- B2 YZn (Pm-3m): DFT-PBE formation energy -0.36 eV per atom [experiment: formation enthalpy = -89.7 kJ/mol (give or take 0.023, extrapolated from higher temperatures, at 298 K, from the vapour pressure of zinc)]
- CdP2 (Pa-3): DFT-PBE formation energy 0.17 eV per atom
- FeSi-type RuSi: DFT (LDA) atomic volume 12.8 A^3/atom
- Sb2OTe2, 2D slab, biaxial in-plane strain ε = +0.75%: PBE+D3(BJ) EA 3.71 eV
- ordered SnS1.6Se0.4 (P-3m1), P-3m1 ordering, 20% unlike pairs: PBE+D3(BJ) electron band mass 0.42 m₀
- LiTaO3 (P4/mbm): DFT-PBE atomic volume 11.6 A^3/atom [experiment: LiTaO3 (R3c): volume = 10.57 Å³/atom (293 K, diffraction)]
- CsCl-type CsBr (Pm-3m), at 2 GPa: HSE06@PBE calculated band gap 5.92 eV [experiment: CsBr (CsCl type, Pm-3m) at ambient pressure: band gap = 7.3 eV (mostly low-temperature values)]
- HfTiS4 (P-4m2): vdW-DF calculated minimum direct band gap 0.384 eV
- NbPtTe4 (P2/m): DFT-PBE calculated band gap 0.00 eV
- VWC (Pmn21), +1.6% [100] uniaxial strain, lateral dimensions fixed: DFT (r2SCAN) near-Fermi-level density of states (DOS, window half-width ≈ 0.2 eV) 0.517 states/eV per atom
- MgTaReZn (F-43m): MACE-MPA-0 (machine-learned potential) formation energy 0.08 eV per atom
- MgZn2O3 (P3m1), ε_biax = +3% in the (10-10) plane: DFT-PBEsol lattice parameter c 15.98 Å, volumetric mass density 4.613 g/cm^3, mean NN distance 1.987 Å, shortest bond length from O to its first coordination sphere 1.972 Å, distance from oxygen to the furthest atom in its first coordination sphere 2.011 Å, strain component in the direction normal to (10-10) -3.196 %